First-principles data

crystal & symmetry & system & method & remark & result & experiment \\
\hline
Sr2RuCuZn6 & C2/m & +3% biaxial strain in the (001) plane, other dimensions held & r2SCAN & - & average nearest-neighbor distance ⟨d$_{NN}$⟩ 2.598 Å; shortest Sr nearest-neighbour distance 3.375 Å; largest Sr–ligand distance in the first coordination shell 4.343 Å & - \\
GeH2F2 & C2/m & - & MS2 & doubtful & hole effective mass (harmonic mean over directions) 2.280 mₑ & - \\
ZnAg2Mn2O6 & R-3 & - & rSCAN & - & magnetic moment 0.55 Bohr magnetons per atom & - \\
InGa$_6$P$_7$ & I$\bar{4}$m2 & - & HSE06 & - & E$_f$ -0.47 eV/atom & - \\
Pb$_5$SnSe$_6$ & P$\bar{3}$m1 & +3% biaxial strain in the (11-20) plane & HSE06 & - & calculated band gap 0.43 eV & - \\
ZnAl$_4$As$_4$S & R3m & -1.2% biaxial strain in the (0001) plane & MACE-MPA-0+D3(BJ) (machine-learned potential) & - & volume 21.8 Å³/atom & - \\
Mg$_2$AsN$_3$ & Cmc2$_1$ & - & r2SCAN & - & conduction-band effective mass 0.29 mₑ & - \\
Cs2Cu2HfSe4 & P2 & C222 order with 50% unlike pairs & MACE-MPA-0+D3(BJ) (machine-learned potential) & - & volume 28.0 Å³/atom & - \\
L12 TiCo$_3$ & - & -1.5% biaxial strain in the (110) plane & MEAM (force field) & - & volume 11.5 Å³/atom & unstrained TiCo3 (Pm-3m): volume 11.38 Å³/atom (diffraction) \\
TiNbSb & P4/nmm & - & HSE06 & - & bulk modulus B 154 GPa & - \\
Ta$_2$Zn & Fmmm & - & MACE-MPA-0 (machine-learned potential) & without LO-TO splitting & highest-frequency Γ mode without LO–TO splitting 153 1/cm & - \\
Ba$_2$LaNbO$_6$ & C2/m & - & HSE06 & - & calculated band gap 4.61 eV & - \\
potassium hexafluoroosmate(V) & R$\bar{3}$ & - & PBEsol & - & E$_f$ -2.16 eV/atom & - \\
VIr$_3$ & Pm$\bar{3}$m & at 2 GPa & r2SCAN & - & calculated band gap 0.00 eV & - \\
3R-LaCuO$_2$ & - & +1.6% biaxial strain in the (10-10) plane & r²SCAN+D4 & - & volume 18.3 Å³/atom & unstrained LaCuO2 (R-3m): volume 18.10 Å³/atom (diffraction) \\
ZrB & Pnma & - & PET-OMat-S (machine-learned potential) & - & volume 13.6 Å³/atom & - \\